First-principles data

Crystal	Symmetry	Case	Theory	Remark	Result	observed
perovskite lutetium chromite	-	-	DFT-PBEsol	not the ground state; without LO-TO splitting	highest phonon wavenumber at q = 0 (without LO–TO splitting) 646 cm-1	-
VCrS4	P-6m2, hexagonal	-	r²SCAN+rVV10	-	average DOS within approximately ±0.2 eV of the Fermi level 0.355 states/eV per atom; spin polarization around the Fermi energy 55.30 %; highest spin moment of any atom 2.364 μB	-
manganese arsenide (MnAs)	Pnma, orthorhombic	-1.5% biaxial strain in the (001) plane, other dimensions held	DFT (LDA)	-	magnetization M 0.81 μB per atom	unstrained MnAs (hexagonal NiAs-type, P63/mmc): saturation moment per atom 1.7 μB (single crystal, 0 K, magnetization)
MnFeCo	I4mm	-2% uniaxial strain along [100]	DFT-PBE	-	magnetization M 2.04 μB per atom	-
LiNi3Cu3Ga	Amm2, orthorhombic	on the lattice of LiNi3Cu3Sn	DFT-PBEsol	-	average DOS within approximately ±0.2 eV of the Fermi level 0.582 states/eV per atom	-
TiNb2MoN4	P3m1	+1% biaxial strain in the (11-20) plane	DFT-PBE	-	volume per atom 10.6 A^3/atom	-
MoSSe	P-6m2, hexagonal	+1% biaxial strain in the (0001) plane	PBE+D3(BJ)	without LO-TO splitting	highest phonon wavenumber at q = 0 (without LO–TO splitting) 450 cm-1	MoSSe (Janus 2H-type monolayer, P3m1): highest zone-centre phonon 441 cm⁻¹ (monolayer, 298 K, Raman)
TaRhIrCo	Pmmm, orthorhombic	-	PET-OMat-S (machine-learned potential)	-	G_Hill 160.9 GPa; Hill Young's modulus EH 402.0 GPa; polycrystalline Poisson's ratio ν (Hill average) 0.249; vL (polycrystal) 5.521 km s⁻¹; polycrystalline shear wave velocity 3.190 km s⁻¹; Debye temperature derived from elastic moduli 437.0 K	-
lanthanum scandate (LaScO3)	P3m1, trigonal	at 4 GPa	DFT (r2SCAN)	-	volume per atom 13.5 A^3/atom	LaScO3 (Pnma) at ambient pressure: volume 13.31 Å³/atom (diffraction)
TaNb3C4	Pmm2, orthorhombic	-	DFT-PBEsol	-	volume per atom 11.3 A^3/atom	-
La2NiSiS6	P4/mmm, tetragonal	at 15 GPa	DFT-PBEsol	-	lattice parameter a 4.361 Å; unit-cell parameter c 8.676 Å; crystal density 5.606 g/cm³; mean nearest-neighbour distance 2.339 Å; shortest S–X distance (X in the first shell) 2.166 Å; longest center-to-vertex distance in the S coordination polyhedron 2.180 Å	-
Ti2TaNbW4	P2/m	-	rev-vdW-DF2	doubtful: it includes the strain energy of another functional's geometry	ΔEf -0.03 eV atom⁻¹	-